NiPdP (space group #129) by r2SCAN → ε<sub>2</sub> at 0.5 eV excluding the intraband (Drude) term 105, ε<sub>2</sub> at 0.75 eV excluding the intraband (Drude) term 41, ε<sub>2</sub> at 1 eV excluding the intraband (Drude) term 15, ε<sub>2</sub> at 1.25 eV excluding the intraband (Drude) term 16, ε<sub>2</sub> at 1.5 eV excluding the intraband (Drude) term 12, ε<sub>2</sub> at 2 eV excluding the intraband (Drude) term 9.4
TaPt6Cu5 (space group Cmmm) by r2SCAN → ε′(633 nm) -0.56, imaginary dielectric function ε<sub>2</sub>(633 nm) 26
La<sub>11</sub>Pd<sub>4</sub>Ga<sub>9</sub> (space group #65) by r2SCAN → density of states at the Fermi level 0.55 per eV per atom
B2 RuAl (space group Pm-3m) by r2SCAN → shear modulus 116 GPa, E 297 GPa, Poisson's ratio 0.28, density 8.02 g/cm³, B 223 GPa, universal elastic anisotropy index 0.16; vs measured: shear modulus 106 GPa (polycrystal, experimental column of Table 8), Young's modulus 271 GPa (polycrystal, experimental column of Table 8), Poisson's ratio 0.28 (polycrystal, experimental column of Table 8), density 7.87 g/cm³ (CsCl type (B2), theoretical density), bulk modulus 208 GPa (polycrystal, experimental column of Table 8)
Bi6SnTe10 (space group R-3m), 119Sn Mössbauer spectrum by r2SCAN+rVV10 → isomer shift (IS) at the Sn site relative to CaSnO<sub>3</sub> or SnO<sub>2</sub> 3.52 mm/s, quadrupole splitting ΔE<sub>Q</sub> of Sn -0.04 mm/s, principal EFG component V<sub>zz</sub> at the Sn site 0.52 ×10²¹ V/m², EFG asymmetry (Sn) 0.00
Gd3Mn2C6 (space group P63/m) by r2SCAN → 5d-projected electron count per Gd site in the occupied bands 2.0, band center ε_5d − E<sub>F</sub> of occupied Gd states -3.79 eV, 4f-projected electron count per Gd site in the occupied bands 7.1, band center ε_4f − E<sub>F</sub> of occupied Gd states -5.31 eV, 3d-projected electron count per Mn site in the occupied bands 5.7, band center ε_3d − E<sub>F</sub> of occupied Mn states -2.72 eV
Hf<sub>2</sub>Pt<sub>9</sub>Ge (space group #123) by r2SCAN → reflectance at 450 nm 59 %, reflectance at 550 nm 57 %, reflectance at 633 nm 58 %, reflectance at 650 nm 58 %
Sr<sub>2</sub>Cu<sub>4</sub>InGa<sub>3</sub> (space group #115) by r2SCAN → average Bader charge of Sr 1.38 e, average Bader charge of Cu -0.49 e, average Bader charge of In -0.05 e, average Bader charge of Ga -0.24 e
NaUICl<sub>4</sub> (space group #12) by r2SCAN+U → I quadrupolar coupling constant C<sub>Q</sub> (absolute value) 371 MHz, highest I NQR frequency 111 MHz
YIrAl<sub>4</sub> (space group #63) by r2SCAN → reflectance at 450 nm 54 %, reflectance at 550 nm 56 %, reflectance at 633 nm 60 %, reflectance at 650 nm 60 %
L12 MgAl<sub>3</sub> by r2SCAN → principal EFG component V<sub>zz</sub> at the Mg site 0.00 ×10²¹ V/m², principal EFG component V<sub>zz</sub> at the Al site 0.22 ×10²¹ V/m², EFG asymmetry (Al) 0.00, Al quadrupolar coupling constant C<sub>Q</sub> (absolute value) 0.789 MHz, highest Al NQR frequency 0.237 MHz
UIrGe<sub>2</sub> (space group #71) by r2SCAN → single-crystal elastic constant C11 218 GPa, single-crystal elastic constant C12 67.0 GPa, single-crystal elastic constant C13 117 GPa, single-crystal elastic constant C22 242 GPa, single-crystal elastic constant C23 85.8 GPa, single-crystal elastic constant C33 208 GPa
Cr<sub>2</sub>NiRh<sub>9</sub> (space group #123) by r2SCAN → m(Cr) 2.69 μB, m(Ni) -0.85 μB
Cr<sub>4</sub>RhIr (space group #216) by r2SCAN → shear modulus 143 GPa, E 368 GPa, Poisson's ratio 0.29, density 11.5 g/cm³, B 288 GPa, universal elastic anisotropy index 0.10
Eu<sub>4</sub>Ir (space group #141) by r2SCAN → 5d-projected local density of states at the Fermi level per eV per europium atom 0.52, 4f-projected local density of states at the Fermi level per eV per europium atom 0.40, 5d-projected local density of states at the Fermi level per eV per iridium atom 0.23
TiCrMnAl (space group #216) by r2SCAN + SOC → orbital magnetic moment of titanium with spins along the a axis -0.006 μB, orbital magnetic moment of chromium with spins along the a axis -0.010 μB, orbital magnetic moment of manganese with spins along the a axis 0.012 μB